Computed values

PdCu (R3̄m) (at p = 6 GPa) was studied in DFT-PBEsol, where its near-Fermi-level density of states (DOS, window half-width ≈ 0.2 eV) equals 0.458 states/eV per atom and its average vF equals 6.545 10⁵ m/s.
Within DFT-PBEsol, BaSr₃Pt₄Te₄ (C2/m) (+1% [010] uniaxial strain, lateral dimensions fixed) is found to have an elastic strain energy of 1.141 meV atom⁻¹ and an applied uniaxial stress (σ > 0 for tension) of 1.396 GPa.
In₃Y₄Fe₂ (P2/m) was studied in MS-B86bl, where its mean atomic volume equals 24 A^3/atom.
Within DFT-HSE06, ScAgV₂O₇ (C2) (uniaxial strain ε = -2.4% along [100]) is found to have a cell parameter a of 7.147 Å, a b lattice parameter of 8.747 Å, a c of 4.984 Å, a density of 4.022 g/cm³, an average nearest-neighbor distance ⟨dNN⟩ of 1.786 Å and a shortest Ag nearest-neighbour distance of 2.340 Å.
MgCdBe₂Se₄ (P3m1) was studied in DFT-r2SCAN, where its calculated electronic band gap equals 2.1 eV.
Within PBEsol+DMFT, Co₃Ag₂Cu₂ (I4mm) is found to have a calculated electronic band gap of 0.0 eV.
Within rev-vdW-DF2, Pb₂CdCl₆ (P3̄1m) is found to have a calculated minimum direct energy gap of 3.086 eV.
Within PBEsol+DMFT, RhNi₃ (Pmmn) is found to have a largest paramagnetic-state d-shell local moment at long times of 0.294 μ_B, a highest instantaneous on-site magnetic moment of the d electrons of 1.237 μ_B and an effective mass enhancement of 1.821.
La2Cu2O5 (Pbam) was studied in TASK, where its near-Fermi-level density of states (DOS, window half-width ≈ 0.4 eV) equals 0.232 states/eV per atom.
Sr₃HfTiO₇ (I4mm) ((110) biaxial strain, ε = +1.5%) was studied in DFT-r2SCAN, where its ε⊥ (normal to the (110) plane) equals -0.998 %.
Nb₃WAl₂B₂ (P3m1) was studied in DFT-HSE06, where its calculated electronic band gap equals 0.0 eV.
Within MS1, Hf₂ZrSnS₈ (P2/m) (remark: doubtful: it includes the strain energy of another functional's geometry) is found to have a heat of formation of -1.3 eV/atom.
Ni₂Pd₄Au₃In₃ (P3m1) was studied in DFT-PBEsol, where its heat of formation equals -0.2 eV/atom.
Ti₄Ru₂NiAl₉ (P4mm) was studied in DFT-r2SCAN, where its bulk modulus equals 141 GPa.
Within DFT-PBEsol, CoAg₂AuIn₂ (P4̄m2) is found to have a heat of formation of 0.1 eV/atom.
Ti₃NiS₆ (R3̄) was studied in DFT-r2SCAN, where its mean atomic volume equals 17 A^3/atom. Measurements on Ti3NiS6 (R-3) find a volume of 16.95 Å³/atom (diffraction).
Within DFT-r2SCAN, Ta₂MnSe₄ (C2/m) (++− spin pattern) is found to have a magnetic moment of 0.2 μB/atom.
Within BEEF-vdW, SnTe₃ (Cmcm) is found to have a heat of formation of -0.1 eV/atom.
CsRbCdNiF₆ (F4̄3m) (collinear AFM, moments changing sign from one (001) plane to the next) was studied in DFT (LDA), where its magnetic moment equals 0.0 μB/atom.
Within DFT-r2SCAN, In₅P₃As₂ (C2) is found to have a heat of formation of -0.4 eV/atom.
Within DFT-PBEsol, Cu₂Bi (P6₃/mmc) is found to have a mean atomic volume of 17 A^3/atom.
germanium (Ge) (Im3̄m) was studied in WC, where its near-Fermi-level density of states (DOS, window half-width ≈ 0.2 eV) equals 0.500 states/eV per atom and its average vF equals 15.61 10⁵ m/s.
Within DFT-HSE06, AgHgPS₄ (I4̄) is found to have a calculated minimum direct energy gap of 2.885 eV and a harmonic mean of the directional hole effective masses of 0.665 m_0. As measured, AgHgPS4 (Pc) has a band gap of 2.63 eV (optical band gap).
RbSiO (I4/mmm) was studied in DFT-PBEsol, where its reflectance at 589 nm equals 48.41 %, its RI at 589 nm equals 2.027, its absorption index k at 589 nm equals 2.560, its RI at 193 nm equals 1.078 and its absorption index k at 193 nm equals 0.397.